DFT results

Crystal  Symmetry  Case  Method  Calculated E_gap [eV]  measured
Y₂GaAlN₄  C2/m  under uniaxial strain of +0.5% in the [010] direction  HSE06 hybrid DFT  2.17  -
C₁₄H₁₄Br₂N₂OZn  P1̄  -  HSE06+D3  2.89  -
SnBiSe₃  R3̄  -0.8% (0001) biaxial strain  r2SCANh  0.87  -
Ta₄Ru₂NiAl₉  P4mm  -3% (001) biaxial strain  HSE06 hybrid DFT  0.00  -
hexagonal GST147  P3̄m1  applied [0001]–[11̄00] shear of +4.5%  HSE06 hybrid DFT  0.53  GeSb4Te7 (amorphous): optical gap = 0.5 eV (film, optical transmission)
HfSn₂S₂Se₄  Cm  -  LC-ωPBE  5.76  -
InGa₂Al₂P₅  C222₁  -  HSE12s  2.20  -
Co₄Cu₃Ni  Immm  -  PBEsol+DMFT  0.00  -
Hf₂PtNiGe₂  R3m  -  DFT (PBEsol)  0.76  -
ordered Sc₀.₇₅Al₀.₂₅N  P2₁/m  -  HSE06 hybrid DFT  1.30  -
Zr₅C₄O  Immm  -  OFR2  0.00  -
La₄Ge₂SSe  Imma  ordered Imma structure with 62% unlike-atom pairs  HSE06 hybrid DFT  0.00  -
mercury dibromide (HgBr₂)  Cmc2₁  -  GW (G0W0@PBE)  3.79  band gap = 3.3 eV
Ag₅PdAl₉  R3  +3.6% (101̄0) biaxial strain  r2SCAN+D3(BJ)-ATM  0.00  -
Zr2NiSbP  P63/mmc  on the lattice of Zr2NiAsP  r2SCAN meta-GGA  0.00  -
rocksalt baria  Fm3̄m  -  sX-LDA  2.82  band gap = 4.2 eV (single crystal)
ZrPtS₄  P2/c  -  HSE06+D3  1.88  -
C₅H₁₀N₂O₇P₂  P1̄  -  HSE06+D3  6.24  -
SnPtS₄  P3̄m1  -  B3PW91  1.66  -
TiCr₂MnO₈  Cm  -  HSE06 hybrid DFT  1.53  -
WC-type zirconium monotelluride  -  under uniaxial strain of -1.2% in the [112̄0] direction  LAK  0.00  -
Au₅Sn  R32  (0001)-plane biaxial strain: +3%, cell clamped out of plane  HSE06 hybrid DFT  0.00  unstrained Au5Sn (R32): band gap = 0 eV (a metal, no gap)
LiLa2AgO2S2  P-4m2  -  DSH  3.85  -
Zr₂WTi₂C₅  R3m  ordered R3m structure with 25% unlike-atom pairs  HSE06 hybrid DFT  0.00  -